Task: estimate the DFT-PBEsol result for Zn2SnSiO6 [R3] (+1% biaxial strain in the (11-20) plane).
Answer: cell volume per atom 10.0 Å^3/atom

Task: estimate the DFT-r2SCAN result for cubic ZnTe.
Answer: cell volume per atom 28.6 Å^3/atom
When it is measured, the volume is 28.22 Å³/atom (diffraction).

Q: What does DFT (LDA) give for rhombohedral PbSiBiSb [R3m]?
A: The cell volume per atom is 30.2 Å^3/atom.

Task: estimate the DFT-PBEsol result for rhombohedral RhCo [R3̄m].
Answer: cell volume per atom 12.1 Å^3/atom

Q: What does rigid-ion Morse (force field) give for orthorhombic ZrSi₂O₆ [C222] (-2% uniaxial strain along [010])?
A: The cell volume per atom is 17.7 Å^3/atom.

Task: estimate the MACE-MPA-0 (machine-learned potential) result for tetragonal ZnCuTe₂ [P4/mmm].
Answer: cell volume per atom 22.2 Å^3/atom

Task: estimate the PBE+U result for cubic SrTiO3 [Pm-3m] (+0.8% uniaxial strain along [111]).
Answer: cell volume per atom 12.5 Å^3/atom
As measured, unstrained SrTiO3 (Pm-3m) has a volume of 11.91 Å³/atom (diffraction).

Task: estimate the PET-OMAD-S+D3(BJ) (machine-learned potential) result for monoclinic GeSi₂O₆ [C2].
Answer: cell volume per atom 12.6 Å^3/atom

Q: What does SevenNet-0+D3(BJ) (machine-learned potential) give for In2Ga6Se5S3 [P3m1] (-0.8% uniaxial strain along [11-20])?
A: The cell volume per atom is 24.7 Å^3/atom.

Q: What does WC give for InGa3N2As2 [Pm]?
A: The cell volume per atom is 17.8 Å^3/atom.

Q: What does PET-OMAD-S (machine-learned potential) give for monoclinic GeSi₂N₄ [Cc] (-1% biaxial strain in the (010) plane)?
A: The cell volume per atom is 10.0 Å^3/atom.

Q: What does DFT-PBEsol give for antiperovskite Ca3NBi [Pm-3m]?
A: The cell volume per atom is 22.8 Å^3/atom.
Experimentally, Ca3NBi (Pm-3m) has a volume of 23.36 Å³/atom (diffraction).